We ran r2SCAN on the Bi(Hg) defect in ordered Mg₀.₂₅Cd₀.₂₅Hg₀.₅Se (space group I4̄2m) (25% Bi doping) and found that its a is 6.267 Å, its lattice constant c is 12.17 Å, its mean dopant-site bond length (CN = 4) is 2.852 Å and its change in average atomic volume is 4.827 %.
We ran r2SCAN on B2 CoAl (space group Pm-3m) and found that its a is 2.822 Å. Experiment gives it a = 2.86 Å.
We ran r2SCAN on Pd₉Sb₂Zr (space group P4/mmm) and found that its a is 4.015 Å and its lattice constant c is 12.04 Å.
We ran r2SCAN on HgS₅SeZn₅ (space group P3m1) and found that its a is 3.888 Å and its lattice constant c is 19.32 Å.